DFT results

SevenNet-0 (machine-learned potential) gives YMn2Ga2 (#129) a bulk modulus of 48 GPa. PET-OMat-S (machine-learned potential) predicts that BaAgZn2 (#166) has a bulk modulus of 37 GPa. PET-MAD-S 1.6 (machine-learned potential) predicts that In2Al3As4Sb (I-4m2) has a bulk modulus of 60 GPa. Stillinger-Weber (force field) predicts that Cd3Zn2Se3Te2 (#8) has a bulk modulus of 56 GPa. HSE12+SOC predicts that BaAgNaSe2 (#67) has a bulk modulus of 35 GPa. GGA-PBEsol predicts that NbNi2Al (P4/mmm) (on the lattice of NbPd2Al) has a bulk modulus of 89 GPa. MACE-MPA-0 (machine-learned potential) predicts that CeIrCoSi2 (#5) has a bulk modulus of 143 GPa. GGA-PBEsol predicts that AgSbTe2 (Cmmm) (on the lattice of AuSbTe2) has a bulk modulus of 70 GPa. Experimentally, unstrained AgSbTe2 (Fm-3m) has a bulk modulus of 45 GPa. HSE predicts that HfPb (#63) has a bulk modulus of 96 GPa. PET-OMAD-S (machine-learned potential) predicts that Ta2ZnC (#166) (in the unit cell of Mo2ZnC) has a bulk modulus of 243 GPa. PET-OMAD-S (machine-learned potential) gives Cd3STe2 (P3m1) a bulk modulus of 44 GPa. GGA-PBEsol predicts that Pb2HfS4 (#55) has a bulk modulus of 48 GPa. r²SCAN gives LaC2 (lanthanum dicarbide) (#15) a bulk modulus of 85 GPa. As measured, LaC2 (tetragonal CaC2-type, I4/mmm) has a bulk modulus of 76.3 GPa (300 K, synchrotron powder XRD in diamond anvil cell). HSE12 predicts that ZrCu4Cd (#216) has a bulk modulus of 125 GPa. PET-OMat-S (machine-learned potential) gives TaNi (#62) a bulk modulus of 200 GPa. PET-MAD-S 1.6 (machine-learned potential) predicts that MgCd2ZnSe4 (#111) has a bulk modulus of 51 GPa. r2SCAN+D3(BJ) predicts that AuS (gold monosulfide) (#14) has a bulk modulus of 57 GPa. GGA-PBEsol predicts that ScSb2 (#129) has a bulk modulus of 73 GPa. MACE-MPA-0 (machine-learned potential) predicts that Fe6PtPd (#225) has a bulk modulus of 155 GPa. GGA-PBEsol predicts that TiBi2RuO6 (#146) has a bulk modulus of 154 GPa. PET-OMat-S (machine-learned potential) gives Sc3Ir2Zn (#123) a bulk modulus of 122 GPa. GGA-PBEsol gives Pt2CuZn (#65) a bulk modulus of 215 GPa. MACE-MPA-0 (machine-learned potential) predicts that LaLuSbBi (#160) has a bulk modulus of 52 GPa. GGA-PBEsol gives CoRh6Ag (P4/mmm) (remark: not the ground state) a bulk modulus of 250 GPa.